Simulation summary

Ta₃NbO₆ [P1̄], temperature: 300, grain: 50 by r²SCAN -> κL along c at 300 K (r2SCAN-BTE) 13.89 W/(m K), ratio of polycrystalline to single-crystal lattice thermal conductivity for 50 nm grains at 300 K in r2SCAN 33 %
D03 Ta₃W [Fm3̄m] by r²SCAN -> ΔHf 0.0 eV/atom
(101̄1)-oriented Mg₂BeN₂ surface [R3̄m] by r²SCAN -> surface energy σ 1.0 J m-2
Pr₂CuSn₄ [Pnma] by GGA-PBEsol -> ΔHf -0.6 eV/atom
Bi₈Ni₈O₂₃ [Pmn2₁] by r²SCAN -> computed energy gap 0.8 eV
Mg₄RhPd [P4/mmm] by r²SCAN -> incompressibility 69 GPa
MgSn₂WO₆ [R3] by r²SCAN -> rigidity modulus 21 GPa, Young's modulus 50 GPa
double perovskite Sr₂AlTaO₆ [Fm3̄m], temperature: 300 by r²SCAN -> max. principal κL (300 K, BTE, r2SCAN) 9.07 W/(m K), direction-averaged phonon thermal conductivity of the isotopically pure crystal at 300 K from the Boltzmann transport equation with r2SCAN 9.09 W/(m K), proportion of heat-carrying phonon scattering due to four-phonon interactions in an r2SCAN BTE calculation at 300 K 16.0 %, phonon mean free path at 50% cumulative lattice thermal conductivity at 300 K (BTE, r2SCAN) 6.9 nm, BTE-calculated LTC along the a axis at 300 K using r2SCAN 9.07 W/(m K), lattice thermal cond. κ_latt ∥ b (T = 300 K, r2SCAN, Boltzmann eq.) 9.07 W/(m K)
KNbS2 [P63/mmc] by r²SCAN -> rigidity modulus 49 GPa, Young's modulus 122 GPa
ScMoC₂ [P6₃/mmc], spin-orbit: if heavy by r²SCAN with the coupling to phonons -> electronic heat capacity coefficient calculated with r2SCAN, after any correction for spin-orbit interaction 26.98 mJ/(mol K²)
(0001)-oriented Ga₇N₆ surface [P3m1] by r²SCAN -> surface energy σ 1.1 J m-2
In3SbTe2 [Immm] by r²SCAN -> volume 29 Å³/atom
wurtzite BAs [P63mc] by HSEsol -> volume 13 Å³/atom; vs lab value: BAs (F-43m): volume 13.63 Å³/atom (diffraction)
SiS2 [I-4] by HSE06 -> volume 28 Å³/atom; vs lab value: SiS2 (I-42d): volume 21.34 Å³/atom (diffraction)
AgCu₂VSe₄ [P4̄2m], temperature: 600, bands: hse06, carriers: holes, doping: 19 by strained cells' levels (r²SCAN, without spin-orbit coupling) -> hole deformation potential 1.0 eV
LuTe₂ [C2/m], temperature: 300 by Boltzmann equation in the hybrid HSE06 -> average lattice thermal conductivity at 300 K from the Boltzmann transport equation (HSE06) 3.06 W/(m K), phonon thermal conductivity κph in the direction where it is lowest, from the Boltzmann equation with HSE06 at 300 K 1.17 W/(m K), anisotropy factor κ_lat(max)/κ_lat(min) at T = 300 K from the BTE with the HSE06 hybrid functional 3.54, mode-averaged relative phonon linewidth ⟨Γ/ω⟩ (HSE06 + BTE, 300 K) 1.72 %, off-diagonal share of the lattice thermal conductivity at 300 K in an HSE06 BTE calculation 2.08 %